CaCoC₂ (Amm2) was studied in r2SCAN, where its largest local moment equals 1.07 μB, its magnetic polarization J equals 0.00 T, its absolute spin polarisation at the Fermi level equals 0.00 % and its energy of the lowest non-ferromagnetic order relative to the ferromagnetic state equals -15 meV per magnetic atom.

CoIr (P-6m2) was studied in r2SCAN, where its largest local moment equals 2.16 μB, its magnetic polarization J equals 1.17 T, its absolute spin polarisation at the Fermi level equals 42.6 % and its energy of the lowest non-ferromagnetic order relative to the ferromagnetic state equals 47 meV per magnetic atom.

Within r²SCAN+U, double perovskite Ba₂NiWO₆ is found to have a largest local moment of 1.73 μB, a magnetic polarization J of 0.00 T and an energy of the lowest non-ferromagnetic order relative to the ferromagnetic state of -12 meV per magnetic atom. As measured, it has an ordered moment of 2.3 μB (perovskite, for Ni, neutron diffraction).

Within r2SCAN, CuNbO3F (P-1) is found to have a largest local moment of 0.69 μB, a magnetic polarization J of 0.00 T and an energy of the lowest non-ferromagnetic order relative to the ferromagnetic state of -3 meV per magnetic atom.

RuPS (P2₁3) was studied in r²SCAN+rVV10, where its largest local moment equals 0.46 μB, its magnetic polarization J equals 0.19 T, its absolute spin polarisation at the Fermi level equals 21 % and its energy of the lowest non-ferromagnetic order relative to the ferromagnetic state equals 6 meV per magnetic atom.

Mn3Si (Fm-3m) was studied in r2SCAN, where its largest local moment equals 3.08 μB, its magnetic polarization J equals 0.26 T, its absolute spin polarisation at the Fermi level equals 100 % and its energy of the lowest non-ferromagnetic order relative to the ferromagnetic state equals -124 meV per magnetic atom. Experimentally, it has an ordered moment of 0.19 μB (single crystal, for Mn, single-crystal neutron diffraction).

Co₈Ge (I4/mmm) was studied in r2SCAN, where its largest local moment equals 1.89 μB, its magnetic polarization J equals 1.65 T, its absolute spin polarisation at the Fermi level equals 57 % and its energy of the lowest non-ferromagnetic order relative to the ferromagnetic state equals 221 meV per magnetic atom.

Within r2SCAN, MoMnP (Pnma) is found to have a largest local moment of 2.31 μB, a magnetic polarization J of 0.00 T, an absolute spin polarisation at the Fermi level of 0.00 % and an energy of the lowest non-ferromagnetic order relative to the ferromagnetic state of -78 meV per magnetic atom.

AgCr₃O₈ (C2/m) was studied in r²SCAN+U, where its largest local moment equals 2.32 μB, its magnetic polarization J equals 0.00 T and its energy of the lowest non-ferromagnetic order relative to the ferromagnetic state equals -4 meV per magnetic atom.

Within r2SCAN, filled skutterudite CeRu₄P₁₂ (remark: the magnetic order is undecided) is found to have a largest local moment of 0.69 μB and a magnetic polarization J of 0.00 T.

Within r²SCAN+U+rVV10, Cu₆Mn₉O₂₀ (Cm) is found to have a largest local moment of 3.96 μB, a magnetic polarization J of 0.93 T, an absolute spin polarisation at the Fermi level of 100 % and an energy of the lowest non-ferromagnetic order relative to the ferromagnetic state of -32 meV per magnetic atom.

TiV15O24 (P1) was studied in r²SCAN+U (remark: the magnetic order is undecided), where its largest local moment equals 1.72 μB, its magnetic polarization J equals 0.14 T and its energy of the lowest non-ferromagnetic order relative to the ferromagnetic state equals -11 meV per magnetic atom.

KLi₂FeO₃ (Cmcm) was studied in r²SCAN+U, where its largest local moment equals 3.65 μB, its magnetic polarization J equals 0.00 T and its energy of the lowest non-ferromagnetic order relative to the ferromagnetic state equals -157 meV per magnetic atom.

tenorite (CuO) was studied in r²SCAN+U, where its largest local moment equals 0.64 μB and its magnetic polarization J equals 0.00 T. In the lab, it shows an ordered moment of 0.6 μB (for Cu, approximate).

NdMnSi (P4/nmm) was studied in r2SCAN (remark: 4f moments left out), where its largest local moment equals 3.58 μB, its magnetic polarization J equals 0.00 T, its absolute spin polarisation at the Fermi level equals 0.00 % and its energy of the lowest non-ferromagnetic order relative to the ferromagnetic state equals -115 meV per magnetic atom. Measurements on NdMnSi (Pmmn) find an ordered moment of 2.97 μB (for Mn, 2 K, neutron powder diffraction).

Ag₆SiF₁₂ (R-3) was studied in r2SCAN (remark: the magnetic order is undecided), where its largest local moment equals 0.22 μB, its magnetic polarization J equals 0.09 T, its absolute spin polarisation at the Fermi level equals 100 % and its energy of the lowest non-ferromagnetic order relative to the ferromagnetic state equals 4 meV per magnetic atom.